First-principles data

According to DFT (r2SCAN), In₃AlGaN₂P₃ (space group Cm) (remark: doubtful: it includes the strain energy of another functional's geometry) has a formation energy per atom of -0.3 eV atom⁻¹. According to DFT (r2SCAN), NbOTe (space group Pmn2₁) has an average DOS within approximately ±0.2 eV of the Fermi level of 0.618 states/eV per atom. At the PBE+U level, GdAuAl (space group Pnma) shows a formation energy per atom of -0.8 eV atom⁻¹. At the DFT (r2SCAN) level, Pd₃As (space group I4̄) (biaxially strained by -1% in the (001) plane) shows a lattice parameter a of 9.973 Å, a unit-cell parameter c of 4.916 Å, a mass density of 10.71 g cm⁻³, a mean nearest-neighbour distance of 2.493 Å, a minimum first-shell distance around As of 2.463 Å and a largest As–ligand distance in the first coordination shell of 2.656 Å. Experimentally, unstrained Pd3As (I-4) has a = 9.974, c = 4.822 Å (X-ray diffraction). Experimentally, unstrained Pd3As (Fe3P type, I-4) has a density of 10.88 g/cm³.